Compound	Symmetry	Case	experiment	Theory	Remark	Highest zone-center phonon [cm-1]
niobium phosphide (NbP)	#109	-	highest zone-centre phonon 389.2 cm⁻¹ (non-centrosymmetric body-centred tetragonal (NbAs type), single crystal, 300 K, polarized micro-Raman)	SevenNet-0 (machine-learned potential)	without LO-TO splitting	308
rock-salt zirconium carbide	-	at a pressure of 10 GPa	ZrC (Fm-3m) at ambient pressure: zone-centre TO phonon 13 THz (zone-centre optical mode, TO and LO not distinguished)	DFT (LDA)	without LO-TO splitting	482
chromium nitride (CrN)	#187	-	CrN (Fm-3m): highest zone-centre phonon 403 cm⁻¹ (film, 300 K, far-infrared ellipsometry)	DFT-PBE	without LO-TO splitting	574
calcium copper silicide CaCuSi	#189	-	-	SevenNet-0 (machine-learned potential)	without LO-TO splitting	311
Cu2In3	C2/m	-	-	PET-MAD-S 1.6 (machine-learned potential)	without LO-TO splitting	189
ThGeO4	I41/a	+1.5% biaxial strain in the (001) plane	-	DFT-r2SCAN	without LO-TO splitting	758
SnSiO4	#7	-	-	MACE-MPA-0 (machine-learned potential)	without LO-TO splitting	1032
SiGe	#166	uniaxial strain ε = +2% along [11-20]	Si0.5Ge0.5 (diamond-type random alloy, Fd-3m): highest zone-centre phonon 490 cm⁻¹ (film, 300 K, Raman scattering)	GFN1-xTB (tight binding)	without LO-TO splitting	427